Calculated properties

Q: What does PBE give for CsCl-type UAs?
A: The formation energy from the elements is -0.6 eV/atom.
When UAs (Fm-3m) is measured, the formation enthalpy is -234.3 kJ/mol, or -1.214 eV/atom (298.15 K, National Bureau of Standards selected thermochemical value).

Task: estimate the r2SCAN result for NbLiTeO6 [R3, #146].
Answer: calculated Eg 2.9 eV

Q: What does r2SCAN+U+rVV10 give for manganese titanium bromide (MnTiBr5) [P2/c, #13]?
A: The formation energy from the elements is -1.4 eV/atom.

Task: estimate the the RPA on the volume (on PBEsol's orbitals) result for NaNbTeO6 [R3].
Answer: V0 (RPA) 12.38 A^3/atom